ScPtGe [P-6m2], no spin; DFT-r2SCAN; energy of formation: -1.10 eV per atom
NbN [P-6m2, no. 187]; DFT-r2SCAN; volume: 11.4 Å³ per atom [observed: NbN (Fm-3m): volume = 10.47 Å³/atom (diffraction)]
Ga3ZnNiGd [Cmcm, no. 63]; DFT-r2SCAN; volume: 16.7 Å³ per atom
BeB2ON2 [Cmc2_1, no. 36]; DFT-r2SCAN; calculated least direct gap: 6.87 eV
CuLuS2 [P6_3mc, no. 186]; DFT-HSE06; calculated least direct gap: 3.16 eV
Be4As2Te [I-4m2, no. 119]; diffusion Monte Carlo on cohesion (with LDA's fixed nodes, against r²SCAN+rVV10); correction by diffusion Monte Carlo to the cohesive energy: -0.34 eV per atom
BiOF [I4_122, no. 98]; DFT-HSE06; volume: 37.0 Å³ per atom [observed: BiOF (P4/nmm): volume = 14.66 Å³/atom (diffraction)]
TlCa3 [Fm-3m, no. 225]; r²SCAN+rVV10; net moment: 0.00 μB per atom
CoBa4O5 [Immm, no. 71]; DFT-r2SCAN; energy of formation: -2.46 eV per atom
Os2USi2 [I4/mmm, no. 139]; DFT-PBEsol; energy to lift an f electron into the empty bands, in the Hubbard-I limit: 3.3 eV
U2PtC2 [I4/mmm]; DFT-r2SCAN; volume: 15.9 Å³ per atom
V2Mg3O8 [R-3m, no. 166]; the RPA on formation and cohesion (on PBEsol's orbitals); cohesive energy by the RPA: 5.27 eV per atom; formation energy by the RPA: -2.70 eV per atom
Ir6CoRe [P4/nmm, no. 129]; DFT-r2SCAN; volume: 13.9 Å³ per atom
PtZrSi [Pnma, no. 62]; DFT-PBE; bulk modulus: 185 GPa
GaMn3 [Pm-3m, no. 221]; DFT-r2SCAN; bulk modulus: 72 GPa
MnCO3·2H2O [C2/c, no. 15]; r²SCAN+U+rVV10; density: 2.72 g/cm³; energy above competing phases: 24 meV/atom
FeC7Br2 [P2/m, no. 10]; r²SCAN+rVV10 (remark: the magnetic order is undecided); net moment: 0.40 μB per atom
RbCN [Imm2, no. 44], compare: mixture; PBEsol against the same mixture; energy in PBEsol above the mixture of its competing phases: 188 meV per atom
Mn2BeO4 [Pnma, no. 62]; r²SCAN+U; density: 4.33 g/cm³; energy above competing phases: 72 meV/atom
NiHgCs2Cl6 [I4/mmm, no. 139]; DFT-r2SCAN; volume: 27.0 Å³ per atom
Ni3C [R-3c, no. 167]; DFT-PBE; net moment: 0.00 μB per atom
CuLuSrS3 [Cmcm, no. 63]; DFT-HSE06; calculated least direct gap: 2.50 eV
BiCaO2Cl [P2_1/m, no. 11]; DFT-HSE06; calculated least direct gap: 4.96 eV
K35F39 [P-1, no. 2]; r²SCAN+rVV10; bulk modulus: 23 GPa